- CsCl-type AlIr, +2.25% biaxial strain in the (110) plane, other dimensions held: M06-SX calculated band gap E$_g$ 0.00 eV
- MgHgCd$_2$Se$_4$ (space group Pmm2): MACE-MPA-0 (machine-learned potential) VRH shear modulus G 13.90 GPa, VRH-averaged elastic modulus E 37.35 GPa, Poisson's ratio from the Hill-averaged bulk and shear moduli 0.343, polycrystalline P-wave velocity 3.297 km/s, S-wave velocity of the polycrystalline material 1.611 km/s, elastic-constant Debye temperature T$_D$ 174.0 K
- Cu$_2$V$_3$ (space group I4/mmm), at 4 GPa: DFT-PBEsol cell volume per atom 12.1 Å³ per atom
- CsK2Au3Bi2 (space group R-3m): optPBE-vdW cell volume per atom 34.1 Å³ per atom
- Mn$_2$B$_2$Si (space group Cmmm), -2.4% biaxial strain in the (001) plane: r2SCAN+rVV10 DOS near E$_F$ (about ±0.2 eV) 0.398 states/eV per atom, strain energy per atom 21.87 meV atom⁻¹, half-trace of the in-plane stress tensor (compression negative) -17.70 GPa
- As$_2$S$_2$Te (space group R3m), on the lattice of Sb2S2Te: DFT-HSE06 calculated band gap E$_g$ 0.79 eV
- Ni$_3$RuLu$_2$ (space group R$\bar{3}$m): DFT-r2SCAN lattice parameter a 4.958 Å, c-axis lattice parameter 12.68 Å, ρ 11.57 g cm⁻³, mean nearest-neighbour (NN) spacing 2.636 Å, minimum distance from Ru to its nearest neighbors 2.552 Å, longest Ru–neighbour distance in the first coordination sphere 2.552 Å
- CdAg$_2$GeO$_4$ (space group I$\bar{4}$): DFT-PBEsol cell volume per atom 14.8 Å³ per atom
- LiVTe2 (space group P63/mmc): MS-B86bl CBM effective mass 0.90 mₑ
- SnAlW$_3$Nb$_3$ (space group R3): DFT-r2SCAN (remark: doubtful) electrical resistivity at 300 K 125.7 μΩ·cm
- diarsenic triselenide (space group P$\bar{3}$m1), +0.8% biaxial strain in the (0001) plane: rev-vdW-DF2 minimum optical phonon frequency ω$_{min}$ at the Γ point (imaginary modes negative) 63.98 cm-1
- wurtzite zinc telluride, +0.75% biaxial strain in the (10-10) plane: bond-order (force field) strain energy per atom 0.861 meV atom⁻¹, half-trace of the in-plane stress tensor (compression negative) 0.662 GPa
- ZnPdAgMg (space group F$\bar{4}$3m): DFT-HSE06 DOS near E$_F$ (about ±0.2 eV) 0.273 states/eV per atom, ⟨v$_F$⟩ 12.97 10⁵ m/s
- Rh3Sn (space group I4/mmm), -3% biaxial strain in the (100) plane: DFT-PBEsol cell volume per atom 14.5 Å³ per atom
- AuTiB (space group Cmcm): BEEF-vdW DOS near E$_F$ (about ±0.2 eV) 0.413 states/eV per atom
- ordered In$_{0.5}$Ga$_{1.5}$O$_3$ (space group Cm): SevenNet-0 (machine-learned potential) enthalpy of formation -1.80 eV atom⁻¹
- scheelite-type scandium orthovanadate: vdW-DF3-opt1 cell volume per atom 10.3 Å³ per atom; vs experimental value: ScVO4 (I41/amd): volume = 11.72 Å³/atom (diffraction)
- Co2CuIn (space group P4/mmm): r2SCAN+rVV10 cell volume per atom 13.4 Å³ per atom
- Al$_2$Ga$_2$PSbAs$_2$ (space group Fmm2): DFT-HSE06 enthalpy of formation -0.47 eV atom⁻¹
- Ba2GeSe4 (space group Ama2): DFT-r2SCAN calculated band gap E$_g$ 2.26 eV
- GeSi$_2$ (space group C2/m): evGW0@r2SCAN calculated band gap E$_g$ 1.04 eV
- Zr$_3$Mg (space group I4/mmm), -0.75% biaxial strain in the (001) plane: DFT-PBEsol ⟨v$_F$⟩ 2.762 10⁵ m/s, strain energy per atom 1.247 meV atom⁻¹, half-trace of the in-plane stress tensor (compression negative) -1.183 GPa
- ordered BaSe$_{2.5}$S$_{0.5}$ (space group C2): r2SCAN+D3(BJ) (remark: doubtful: it includes the strain energy of another functional's geometry) energy relative to the composition-weighted average of BaS$_3$ and BaSe$_3$ in their Aea2 forms 24.22 meV atom⁻¹
- WMoSc$_2$Mg$_2$O$_8$ (space group C2/m), +1.5% uniaxial strain along [010], other dimensions held: PET-OMat-S (machine-learned potential) (remark: not the ground state; doubtful: it relaxed to a cell whose proportions differ from the given one's by over 8%) strain energy per atom 2.064 meV atom⁻¹, uniaxial stress σ (positive in tension) 3.433 GPa